CoAgSi2 [Pmn21, no. 31] by GGA-PBEsol → density of electronic states g(E) within roughly 0.2 eV on either side of the Fermi level 0.439 states/eV per atom
Ga2SeTe2 [R-3m] by rev-vdW-DF2 → density 6.282 g/cm³, nearest-neighbor distance averaged over all atoms 2.756 angstrom, cell length a 3.999 angstrom, unit-cell edge length c 27.11 angstrom, avg. NN distance at the Ga site (6 neighbors) 2.792 angstrom
Cu2InGaO4 [P-3m1], at 3 GPa by MACE-MPA-0 (machine-learned potential) (remark: without LO-TO splitting) → ω_max(Γ) 679 cm⁻¹
In2GaAlSb4 [Pmm2] by PET-OMat-S (machine-learned potential) → volume per atom 33 Å³/atom
TiMoAl4 [F222, no. 22] by PET-OMat-S (machine-learned potential) → ΔHf -0.2 eV per atom
BiVP2Br2 [P-6m2, no. 187] by PBE+D3(BJ) → volume per atom 24 Å³/atom
PdCoNi2 [F-43m] by GGA-PBEsol → net spin moment 0.9 μ_B/atom
Zr2TiSSe5 [Cm, no. 8] by PBE+D3(BJ) → volume per atom 23 Å³/atom
CoAg3Cu2Sn6 [P-3m1, no. 164] by PW91 → density of electronic states g(E) within roughly 0.4 eV on either side of the Fermi level 0.455 states/eV per atom
WMo4S10 [Cm], +3% biaxial strain in the (100) plane by GLLB-SC → theoretical direct band gap 1.672 eV [expt.: Mo0.8W0.2S2 (alloy, P63/mmc): optical gap 1.82 eV (monolayer, PL emission energy, photoluminescence)]
MgSiO3 [Imm2] by GGA-PBEsol → volume per atom 9 Å³/atom [expt.: MgSiO3 (Pbca): volume 10.39 Å³/atom (diffraction)]
LiCH3O3 [Pna21, no. 33], -1.5% biaxial strain in the (001) plane, other dimensions held by PBEsol+D3 → theoretical band gap Eg 5.1 eV
WMoO6 [P4cc], -1% biaxial strain in the (001) plane by GGA-PBEsol → cell length a 5.145 angstrom, unit-cell edge length c 7.980 angstrom, density 5.908 g/cm³, nearest-neighbor distance averaged over all atoms 1.812 angstrom, min. O–1NN distance 1.714 angstrom, distance from O to its farthest first-shell neighbor 1.898 angstrom
ordered Sn0.5Ge0.5N [Ima2, no. 46], +1% biaxial strain in the (001) plane by PW91 → average electron effective mass 0.28 m₀
Zr4PtSi3 [Pm] by GGA-PBE → density of electronic states g(E) within roughly 0.2 eV on either side of the Fermi level 0.685 states/eV per atom
HfGeSi2O8 [Pm, no. 6] by GGA-PBEsol → harmonic average of the effective mass of holes over crystal directions 1.591 m₀
Cs2Pb2Cl3Br3 [P-4m2], +3% biaxial strain in the (001) plane by GGA-PBE → cell length a 6.054 angstrom, unit-cell edge length c 11.63 angstrom, density 3.997 g/cm³, nearest-neighbor distance averaged over all atoms 3.193 angstrom, min. Cl–1NN distance 2.819 angstrom, distance from Cl to its farthest first-shell neighbor 3.027 angstrom
ordered Ga0.5Al0.5Sb [R3m, no. 160], -2.25% uniaxial strain along [0001] by DFT-LDA → lowest optical phonon frequency at Γ (imaginary shown as negative) 43.63 cm⁻¹
Tl4Cl7 [R-3m], at 4 GPa by PBE0 → theoretical direct band gap 3.447 eV
Mg2TlGa [F-43m, no. 216] by GGA-PBE → theoretical band gap Eg 0.0 eV
Be2LaN2Cl [P-6m2, no. 187] by MS2 → average electron effective mass 0.82 m₀
ReO3-type WO3 by r²SCAN → ΔHf -2.2 eV per atom [expt.: formation enthalpy -843 kJ/mol (ReO3 type)]
W3MoO12 [Pmm2], -1.6% biaxial strain in the (001) plane by GGA-PBE → cell length a 5.262 angstrom, b 10.53 angstrom, unit-cell edge length c 4.113 angstrom, density 6.117 g/cm³, nearest-neighbor distance averaged over all atoms 1.816 angstrom, min. W–1NN distance 1.753 angstrom
CoIn2 [I4/mmm, no. 139] by GGA-PBE → density of electronic states g(E) within roughly 0.2 eV on either side of the Fermi level 0.769 states/eV per atom, ⟨vF⟩ 4.384 10⁵ m/s, spin polarization near EF -12.30 %, largest local magnetic moment (spin contribution) 0.750 μ_B
ordered TiGe0.5Si1.5 [P2/c, no. 13] by GGA-PBEsol → theoretical band gap Eg 0.0 eV
Cr3C2N [P-62m, no. 189], +1.6% biaxial strain in the (0001) plane, other dimensions held by GGA-PBE (remark: doubtful) → nearest-neighbor distance averaged over all atoms 2.044 angstrom, min. Cr–1NN distance 2.040 angstrom, distance from Cr to its farthest first-shell neighbor 2.052 angstrom
MoSn2S3Se3 [P3m1], at 0.5 GPa by GGA-PBEsol → theoretical band gap Eg 0.0 eV
CrZrCN [R3m], -1.5% biaxial strain in the (0001) plane by SevenNet-0 (machine-learned potential) (remark: not the ground state) → ΔE vs. the undeformed cell 5.794 meV per atom, mean in-plane stress σ∥ (positive = tensile) -5.811 GPa
NaLiTa2O6 [P4/mmm] by GGA-PBE → theoretical direct band gap 2.441 eV
Au2CuInBi [P3m1, no. 156] by PET-OMAD-S (machine-learned potential) → elastic stiffness c44 11.04 GPa, polycrystalline Poisson's ratio ν (Hill average) 0.446, polycrystalline longitudinal sound velocity 2.836 km s⁻¹, S-wave velocity of the polycrystalline material 0.887 km s⁻¹, θD from the mean sound velocity 110.0 K
TaMoTe4 [P-6m2, no. 187] by DFT-LDA → density of electronic states g(E) within roughly 0.2 eV on either side of the Fermi level 0.562 states/eV per atom
NbWGeSi3 [Amm2] by PW91 → density of electronic states g(E) within roughly 0.2 eV on either side of the Fermi level 0.265 states/eV per atom